Simulation summary

NiAs-type PtSn (P63/mmc)
functional: PBEsol
E_f: -0.6 eV/atom
experimental value: formation enthalpy -117 kJ/mol (NiAs type, 298 K)

orthorhombic SrAl2O4 (Pnma, no. 62)
functional: HSE06
calculated smallest valence-to-conduction band separation at the same k-point: 6.25 eV
experimental value: SrAl2O4 (P21): optical gap 6.5 eV (onset of fundamental absorption in VUV spectra)

trigonal Pt7RhO15F (P3_1, no. 144), (0001) surface plane
functional: r²SCAN
remark: may be polar
specific surface energy: 1.5 J/m²

Al2WO6 (P321)
functional: r2SCAN+U
net magnetic moment μ: 0.0 Bohr magnetons per atom

NaLi5Ni6Sn6 (P21/m)
functional: r²SCAN
mean atomic volume: 16 Å³/atom

Mg8Co3Mn3O16 (C2/m)
functional: r2SCAN+U
shear modulus: 96 GPa
elastic modulus (E): 239 GPa

orthorhombic Rb2LiAlAs2 (Pmma, no. 51)
functional: HSE06+D3
E_f: -0.6 eV/atom

Hf5In2B8 (P-3m1)
functional: r²SCAN
net magnetic moment μ: 0.0 Bohr magnetons per atom

BaLa2SiO3N2 (P4/mbm)
functional: r2SCAN+rVV10
mean atomic volume: 15 Å³/atom

monoclinic La4Gd2O9 (C2/m, no. 12)
functional: HSE06
remark: the magnetic order is undecided
maximum atomic magnetic moment μ_max: 6.85 μB
magnetisation μ0M: 0.00 T
energy of the lowest non-ferromagnetic order relative to the ferromagnetic state: -1 meV per magnetic atom

La4Sc4PS10Cl (P1), (001) surface
functional: r²SCAN
remark: may be polar
specific surface energy: 0.7 J/m²

triclinic Cs3CuU4V4O24 (P1, no. 1)
functional: r²SCAN
ρ_calc: 5.29 g/cm^3
cohesion energy: 6.01 eV/atom

tetragonal FeAs2O4 (P4_2/mbc, no. 135)
functional: r2SCAN+U+rVV10
ρ_calc: 4.47 g/cm^3
energy above the lowest-energy combination of other phases: 2 meV per atom

Co2NiPt3 (Cmmm), (132) surface
functional: r²SCAN
E_vac − EF: 5.0 eV

Be3AsN (Pm-3m)
functional: HSE06
calculated energy band gap: 1.4 eV

monoclinic ordered Sn0.5Ge0.5Te (Pm, no. 6)
functional: r2SCAN+rVV10
mean atomic volume: 30 Å³/atom

Zn25Be2S26 (Imm2), (100) surface
functional: r²SCAN
specific surface energy: 0.5 J/m²

trigonal MgHg2Te3 (P3m1, no. 156)
functional: evGW0
calculated energy band gap: 0.6 eV

cubic ZrO (Pm-3m, no. 221)
functional: r²SCAN
ρ_calc: 6.27 g/cm^3
energy above the lowest-energy combination of other phases: 231 meV per atom
cohesion energy: 6.93 eV/atom
D(EF): 0.78 per eV per atom

rhombohedral ordered Mg0.5Zn0.5Te0.5Se0.5 (R3m, no. 160)
functional: HSE06
E_f: -1.0 eV/atom

tetragonal TaNb2O6 (P4_2/mnm, no. 136), (102) surface plane
functional: PBEsol
E_vac − EF: 4.0 eV

orthorhombic CuInZrSe3 (Cmcm, no. 63)
functional: r2SCAN+rVV10
bulk modulus K: 42 GPa

monoclinic AgSc31Se32S16 (C2/m, no. 12)
functional: r2SCANh
bandgap calculated with spin–orbit coupling (SOC): 0.86 eV
ρ_calc: 4.05 g/cm^3
energy above the lowest-energy combination of other phases: 20 meV per atom

triclinic ordered Ba0.25Sr0.75BeF4 (P1, no. 1)
functional: r²SCAN
net magnetic moment μ: 0.0 Bohr magnetons per atom

hexagonal Al8VMo3N16H8 (P6_3/mmc, no. 194)
functional: r²SCAN
net magnetic moment μ: 0.0 Bohr magnetons per atom

low-temperature LaIr2Si2, (103) surface plane
functional: r2SCAN+rVV10
E_vac − EF: 3.9 eV

monoclinic NaAg2Mg2Ga3S8 (P2, no. 3), (101) surface plane
functional: r²SCAN
specific surface energy: 0.5 J/m²

cubic NiAgAl2 (Fm-3m, no. 225)
functional: r²SCAN
ρ_calc: 6.62 g/cm^3
cohesion energy: 3.93 eV/atom
D(EF): 0.227 per eV per atom

tetragonal Th2O2TeS (P4/nmm, no. 129)
functional: r2SCAN+rVV10
net magnetic moment μ: 0.0 Bohr magnetons per atom

Mo9Se11 (P63/m)
functional: r²SCAN
net magnetic moment μ: 0.0 Bohr magnetons per atom

rh-In2O3, (11-20) surface plane
functional: r²SCAN
specific surface energy: 1.5 J/m²

monoclinic FeB3 (C2/m, no. 12)
functional: r²SCAN
remark: the magnetic order is undecided
net magnetic moment μ: 0.0 Bohr magnetons per atom